Mg2SiO4 (I4/mmm, No. 139) | PBE | a-axis lattice constant: 3.501 Å | lattice parameter c: 10.73 Å | mass density: 3.554 g/cm^3 | mean nearest-neighbor separation: 1.822 Å; vs observed: Mg2SiO4 (forsterite, Pnma): density = 3.21 g/cm³ (given as specific gravity)
Hf2Rh (I4/mcm, No. 140) | BLYP | electronic density of states near the Fermi level (within about 0.2 eV): 1.295 states/eV per atom
HgIn (R-3m, No. 166) | r2SCAN+D3(BJ) | electronic density of states near the Fermi level (within about 0.2 eV): 0.420 states/eV per atom | Fermi-surface average of vF: 12.26 10⁵ m/s
Ta7NbC2N2 (Pm, No. 6), (010) in-plane biaxial strain of -2.4% | r2SCAN | electronic density of states near the Fermi level (within about 0.4 eV): 0.350 states/eV per atom | strain-induced change in total energy: 27.66 meV per atom | average of the two in-plane principal stresses (tension taken as positive): -14.07 GPa
Ga4AlSbAs4 (I-4m2, No. 119) | SevenNet-l3i5 (machine-learned potential) | elastic constant C44: 33.46 GPa | Voigt-Reuss-Hill Poisson ratio ν_VRH: 0.294 | empirical Vickers hardness estimate: 4.137 GPa | polycrystalline longitudinal sound velocity: 4.403 km/s | transverse sound velocity vt of the polycrystalline aggregate: 2.376 km/s | elastic Debye temperature θD: 270.5 K
ScNaF4 (R-3m, No. 166) | PBE | V/N: 12.7 A^3/atom; vs observed: ScNaF4 (P31): volume = 12.50 Å³/atom (293 K, diffraction)
Sn3SSeTe (C2, No. 5), C2 ordering, 71% unlike pairs | PBE | total energy with respect to the Imm2-ordered phase: -3.498 meV per atom
L10 FePt (P4/mmm), +1.6% biaxial strain in the (001) plane, other dimensions held | r2SCAN | electronic density of states near the Fermi level (within about 0.2 eV): 0.658 states/eV per atom | Fermi-surface average of vF: 4.937 10⁵ m/s | spin polarization near the Fermi level: -59.19 % | highest spin moment of any atom: 3.292 μB | strain-induced change in total energy: 10.19 meV per atom | average of the two in-plane principal stresses (tension taken as positive): 7.019 GPa; vs observed: FePt (P4/mmm): ordered moment = 2.8 μB (for Fe, by neutron diffraction, on a bulk sample)